At the LDA level, SnRhF6 (R-3) (remark: doubtful: it includes the strain energy of another functional's geometry) shows a ΔH_f of -2.0 eV/atom.

At the PBEsol level, Cu2NiSn (P4/mmm) (-1.5% strain applied along the [110] axis) shows a N(E) within ~0.2 eV of E_F of 0.430 states/eV per atom, a mean Fermi velocity ⟨v_F⟩ of 7.182 10⁵ m/s, a strain energy E_s of 1.621 meV per atom and a σ_uniaxial (tensile > 0) of -2.810 GPa.

According to PBEsol, Ti4CoZn3 (P4/mmm) has a C33 of 148.2 GPa, a C44 of 31.61 GPa, a Hill-averaged Poisson ratio of 0.391, an aggregate compressional wave velocity V_P of 5.323 km s⁻¹, a polycrystalline transverse sound velocity of 2.255 km s⁻¹ and a θ_D^el of 312.6 K.

At the LDA level, VFe (P4/mmm) shows a magnetization M of 0.3 Bohr magnetons per atom. In experiments on VFe (Pm-3m), the net moment is 0.41 μB/atom (roughly).

At the r2SCAN-L level, ZnSiCl6 (R-3) (remark: doubtful) shows a reciprocal of the direction-averaged inverse hole effective mass of 1.754 m_e.

At the r2SCAN level, Co2PtPd (P4/mmm) (+0.5% uniaxial strain along [001]) shows a computed electronic band gap of 0.0 eV.

According to PBEsol, CuNb2O6 (copper(II) niobate) (P4_2/mnm) has a ΔH_f of -2.2 eV/atom.

At the PBEsol level, ordered ZrNbAl0.5Ga0.5 (I4mm) shows a cell volume per atom of 19 A^3/atom.

According to PBEsol, MgZrPd2 (P6_3/mmc) has a C33 of 223.6 GPa, a C44 of 32.85 GPa, a Hill-averaged Poisson ratio of 0.359, an aggregate compressional wave velocity V_P of 4.898 km s⁻¹, a polycrystalline transverse sound velocity of 2.297 km s⁻¹ and a θ_D^el of 296.4 K.

At the PBEsol level, Ir2Ni (Fmmm) shows a lattice parameter a of 3.788 angstrom, a length of lattice vector b of 3.789 angstrom, a lattice parameter c of 10.80 angstrom, a mass per unit volume of 18.98 g/cc and a ⟨d_NN⟩ of 2.590 angstrom.

At the PBEsol level, ordered Cd0.4Hg0.6S0.4Te0.6 (Imm2) (under 6 GPa pressure) shows a N(E) within ~0.2 eV of E_F of 0.352 states/eV per atom.

According to PET-OMAD-S+D3(BJ) (machine-learned potential), C10H9N3 (P-1) has a cell volume per atom of 9 A^3/atom. As measured, C10H9N3 (P-1) has a volume of 10.40 Å³/atom (200 K, diffraction).

At the PBEsol level, ZnCl2 (Pnnm) shows a mass per unit volume of 3.717 g/cc, a ⟨d_NN⟩ of 2.389 angstrom, a lattice parameter a of 5.694 angstrom, a length of lattice vector b of 6.066 angstrom, a lattice parameter c of 3.525 angstrom and an avg. NN distance at the Zn site (6 neighbors) of 2.455 angstrom. In experiments on ZnCl2 (phase not stated), the density is 2.91 g/cm³.

At the HSE03 level, Sc2In3AlN6 (P3m1) shows a computed E_g (direct) of 2.401 eV.

At the r2SCAN level, VPt3 (Pm-3m) (+2% biaxial strain in the (001) plane) shows a cell volume per atom of 15 A^3/atom. Experimentally, unstrained VPt3 (Pm-3m) has a volume of 14.59 Å³/atom (diffraction).

According to SCAN+rVV10, TaCo (P4/nmm) (lattice parameters set to TaRh values) has a magnetization M of 0.7 Bohr magnetons per atom.

At the r2SCAN level, Ca2Au4GaGe3 (P-4m2) (at 4 GPa) shows a lattice parameter a of 4.245 angstrom, a lattice parameter c of 10.83 angstrom, a mass per unit volume of 9.832 g/cc, a ⟨d_NN⟩ of 2.660 angstrom, a minimum distance from Au to its nearest neighbors of 2.454 angstrom and a largest Au–ligand distance in the first coordination shell of 2.590 angstrom.

According to HSE06, BiSbS3 (C2/m) has a computed electronic band gap of 0.0 eV.

According to HSE06+D3, C2H4N2Se2 (P21/c) has a computed E_g (direct) of 2.736 eV and a reciprocal of the direction-averaged inverse hole effective mass of 1.277 m_e.

At the HSE06 level, TlHgF3 (Pm-3m) (remark: doubtful: two programs disagree under PBEsol) shows a ΔH_f of -1.6 eV/atom.

At the GFN1-xTB (tight binding) level, V4NbCN4 (R3m) shows a cell volume per atom of 8 A^3/atom.

At the LDA level, Ta2MnFeIr2Al2 (P-4m2) shows a cell volume per atom of 14 A^3/atom.

At the HSE12s level, HfTi2S6 (C2/m) (lattice parameters set to HfZr2S6 values) shows a computed electronic band gap of 1.3 eV.

At the BEEF-vdW level, V5AlC2 (Immm) shows a N(E) within ~0.2 eV of E_F of 0.552 states/eV per atom.